Simulation summary

Cd<sub>2</sub>MgSe<sub>2</sub>Te (Immm)
functional: LDA
volume per atom: 22.7 Å³ per atom

MnNi2Ga (P4/mmm)
functional: PBEsol
volume per atom: 11.7 Å³ per atom

ordered GaAs<sub>0.8</sub>Sb<sub>0.2</sub> (R3m)
functional: SevenNet-0 (machine-learned potential)
volume per atom: 24.9 Å³ per atom

scheelite-type zirconium silicate
functional: PET-OMat-S (machine-learned potential)
volume per atom: 10.1 Å³ per atom
experiment: volume 9.81 Å³/atom (diffraction)

Ti5Ir3 (P4/mmm)
functional: PBEsol
volume per atom: 14.8 Å³ per atom

LiIrS<sub>2</sub> (P-3m1)
functional: PET-OMat-S (machine-learned potential)
volume per atom: 16.1 Å³ per atom

chalcopyrite magnesium silicon arsenide (I-42d)
functional: PET-OMat-S (machine-learned potential)
volume per atom: 24.1 Å³ per atom

YTiB4 (Pmmm, no. 47)
functional: PET-OMAD-S (machine-learned potential)
volume per atom: 10.1 Å³ per atom

Y<sub>3</sub>GeS<sub>2</sub> (P-3m1)
functional: PET-OMAD-S (machine-learned potential)
volume per atom: 21.8 Å³ per atom

L12 Mn<sub>3</sub>Ge, +1.2% strain applied along the [001] axis
functional: HSE06
remark: doubtful
volume per atom: 16.9 Å³ per atom

Mg2Hg2Se3Te (R3m), +1% biaxial strain in the (11-20) plane
functional: HSE06
volume per atom: 29.9 Å³ per atom

CsKHgO<sub>2</sub> (I4mm)
functional: SevenNet-l3i5+D3(BJ) (machine-learned potential)
volume per atom: 25.5 Å³ per atom

silver sulfide (Ag<sub>2</sub>S) (Cmcm)
functional: HSE06
remark: doubtful: it relaxed to a cell whose proportions differ from the given one's by over 8%
volume per atom: 22.4 Å³ per atom
experiment: Ag2S (P21/c): volume 18.90 Å³/atom (diffraction)

Ag<sub>3</sub>Cd<sub>2</sub>BiO<sub>6</sub> (C2/m), biaxial ε<sub>∥</sub> = -3%, (010) plane
functional: MACE-MPA-0 (machine-learned potential)
volume per atom: 16.2 Å³ per atom

Pt<sub>3</sub>Au (P4/mmm)
functional: r2SCAN
volume per atom: 15.8 Å³ per atom

L21 Co<sub>2</sub>FeAl
functional: HSE06
volume per atom: 11.5 Å³ per atom

krypton (Kr) (P6<sub>3</sub>/mmc), at 3 GPa
functional: vdW-DF3-opt1
volume per atom: 32.5 Å³ per atom

SrLaLiSSe<sub>2</sub> (Cmcm)
functional: PBEsol
volume per atom: 25.0 Å³ per atom

ZrPdAl (P6<sub>3</sub>/mmc)
functional: r2SCAN
volume per atom: 17.7 Å³ per atom

Sc<sub>4</sub>PtAg<sub>3</sub> (P4/mmm)
functional: HSE06
volume per atom: 19.6 Å³ per atom

MgAs<sub>2</sub> (I4<sub>1</sub>22), at 2 GPa
functional: r2SCAN
volume per atom: 23.1 Å³ per atom

TaCr2N (Cmmm)
functional: MACE-MPA-0 (machine-learned potential)
volume per atom: 11.6 Å³ per atom

Cu<sub>2</sub>In (P4/nmm)
functional: PBEsol
volume per atom: 15.2 Å³ per atom

Mn2CoZn (P4mm), at 5 GPa
functional: HSE06
remark: doubtful: it relaxed to a cell whose proportions differ from the given one's by over 8%
volume per atom: 14.2 Å³ per atom